| Formula | Symmetry | System | Method | Average volume per atom [Å3/atom] | experiment |
|---|---|---|---|---|---|
| NaAu3TiTe4 | P-43m | - | DFT-PBEsol | 29 | - |
| SrPd2Al | P63/mmc | - | DFT-PBEsol | 21 | - |
| GaPOS3 | P1 | -2.4% uniaxial deformation along [001] | vdW-DF | 22 | - |
| Y2PtAl3 | R-3m | - | DFT-r2SCAN | 19 | - |
| HfTi3Ge2C6 | P3m1 | - | PET-MAD-S 1.6+D3(BJ) (machine-learned potential) | 13 | - |
| Zr2Se | P-3m1 | - | HSE12s | 22 | Zr2Se (Pnnm): volume 19.98 Å³/atom (diffraction) |
| Au5Zn | P2/m | - | BEEF-vdW | 18 | - |
| HgInPTe | R3m | biaxially strained by +1.5% in the (10-10) plane | PET-MAD-S 1.6 (machine-learned potential) | 30 | - |
| Ga3In2N4Sb | Imm2 | - | DFT-r2SCAN | 17 | - |
| Hg6SeS5 | P1 | - | DFT (LDA) | 22 | - |
| Hg3ZnSe2Te2 | R3m | - | PET-OMat-S (machine-learned potential) | 32 | - |
| Hg5S2Se2Te | Imm2 | - | DFT-r2SCAN | 29 | - |
| TaRhIrAl | Pmmm | - | vdW-DF-cx | 15 | - |
| TiTaAlN | P-6m2 | - | DFT-HSE06 | 13 | - |
| MgNb2Ni3 | P4/mmm | biaxially strained by -1.6% in the (001) plane | DFT-PBEsol | 14 | - |
| Ti2PdSb3 | P-4m2 | - | DFT-PBEsol | 20 | - |
| Hf2GaN | R3m | under 2.5 GPa | MACE-MPA-0 (machine-learned potential) | 15 | - |
| InAl4PAs4 | R3m | - | DFT-PBEsol | 23 | - |
| Hf2Al | P63/mmc | - | vdW-DF-cx | 19 | - |
| Cd3Hg2SeTe4 | R3m | - | DFT-r2SCAN | 34 | - |
| Cd2Hg3S3Se2 | Imm2 | biaxially strained by +1.2% in the (001) plane | DFT-HSE06 | 27 | - |
| Be2ZnHgSe4 | I-4 | - | DFT-PBEsol | 21 | - |
| Mg2LuNbO6 | R3 | - | SevenNet-0 (machine-learned potential) | 12 | - |
| rock-salt hafnium nitride | - | - | vdW-DF3-opt1 | 11 | volume 11.53 Å³/atom (diffraction) |